First-principles data

We ran PET-OMat-S (machine-learned potential) on Mg2ZnBN3 (space group P6_3/mmc) and found that its stiffness matrix element C44 is 26.45 GPa, its ν_VRH is 0.329, its polycrystalline longitudinal sound velocity is 7.202 km s⁻¹, its transverse sound velocity v_t of the polycrystalline aggregate is 3.638 km s⁻¹ and its elastic-constant Debye temperature T_D is 524.6 K.

As measured, PdGa5 (I4/mcm) has a volume of 17.33 Å³/atom (diffraction). We ran BEEF-vdW on PdGa5 intermetallic (space group P-62m) and found that its average volume per atom is 18.0 A^3/atom.

We ran SCAN0 on the sodium scandium bismuth oxide NaScBi2O6 (space group R3) (+3% biaxial strain in the (0001) plane, other dimensions held) and found that its calculated band-gap energy is 2.34 eV.

When Ca4Ni3PtGa2 intermetallic (space group Cm) is calculated with PBEsol, the average volume per atom is 19.2 A^3/atom.

When CuGeSb (space group P2_13) is calculated with BEEF-vdW, the formation enthalpy is 0.19 eV/atom.

In the lab, SrCl2 (Fm-3m) shows a formation enthalpy of -828.9 kJ/mol (cubic, 298 K). We ran PBEsol on fluorite-type strontium dichloride and found that its formation enthalpy is -2.55 eV/atom.

We ran r²SCAN on the hafnium zirconium oxide Hf3ZrO (space group Pm-3m) and found that its density of electronic states g(E) within roughly 0.2 eV on either side of the Fermi level is 0.641 states/eV per atom, its isotropic shear modulus μ (Hill approximation) is 82.16 GPa, its Young's modulus (Voigt–Reuss–Hill average) is 207.0 GPa, its stiffness matrix element C11 is 220.0 GPa, its stiffness matrix element C12 is 105.4 GPa and its stiffness matrix element C44 is 104.6 GPa.

When Zr3TiBi2P2 (space group P3m1) is calculated with PET-OMat-S (machine-learned potential), the average volume per atom is 21.4 A^3/atom.